Computed values

crystal, space group, theory, result, expt.
chiolite (Na₅Al₃F₁₄), -, r²SCAN0, theoretical band gap 10.6 eV, -
B2 TiCo, "Pm3̄m, no. 221", r²SCAN, effective isotropic shear modulus μ 91.3 GPa; Young's modulus (isotropic average) 230 GPa; Poisson coefficient ν in the isotropic approximation 0.261; elastic stiffness coefficient c11 281 GPa; elastic stiffness coefficient c12 100 GPa; elastic stiffness coefficient c13 100 GPa, "shear modulus 54 GPa, Young's modulus 143 GPa, C11 203 GPa (rectangular parallelepiped resonance), C12 129 GPa (rectangular parallelepiped resonance)"